Simulation summary

According to DFT (r2SCAN), TiPdSb (F-43m) (remark: the magnetic order is undecided) has a magnetic moment of 0.00 μB per atom.
According to DFT (r2SCAN), GaFeSr2AsO3 (No. 129) has a largest atomic magnetic moment of 2.86 μ_B, a saturation magnetic polarisation J_s of 0.00 T, a Fermi-level spin polarization magnitude of 0.00 % and an energy advantage of parallel spin alignment over the best alternative arrangement of -243 meV per magnetic atom.
At the DFT (r2SCAN) level, the (10-13) surface of hcp Fe (P63/mmc) (remark: perhaps lowered by a distortion) shows a surface energy γ of 1.72 J/m². Experiment gives Fe (phase not stated) a mean surface energy of 1.915 J/m² (at high temperature, zero creep).
At the hybrid DFT (HSE06) level, stishovite (SiO2) (P42/mnm) shows a calculated min. direct gap of 7.66 eV. Experiment gives SiO2 (P42/mnm) an optical gap of 8.75 eV (single crystal, 290 K, optical absorption threshold).
At the DFT (r2SCAN) level, ScSrO (No. 10) shows a largest atomic magnetic moment of 0.17 μ_B, a saturation magnetic polarisation J_s of 0.00 T, a Fermi-level spin polarization magnitude of 4 % and an energy advantage of parallel spin alignment over the best alternative arrangement of 46 meV per magnetic atom.
According to DFT (r2SCAN), Ti4Mn4N (P4/mmm) has a formation energy from the elements of -0.49 eV/atom.
At the DFT (r2SCAN) level, the (021) surface of ZnPt3O4 (Cmmm) shows an IP of 5.25 eV.
At the DFT (r2SCAN) level, Cu2Pt2Mn4N (No. 123) shows a bulk elastic modulus of 148 GPa.